We ran r2SCAN+rVV10 on ZrAs2 in Pnma and found that its atomic volume is 19.0 Å^3/atom. In the lab, it shows a volume of 18.87 Å³/atom (diffraction).

We ran r2SCAN meta-GGA on BaMgSn in P4/nmm and found that its density is 4.67 g/cc, its E_compound − E_competing phases is -89 meV/atom, its atomization energy per atom is 3.03 eV per atom and its DOS at EF is 0.09 per eV per atom.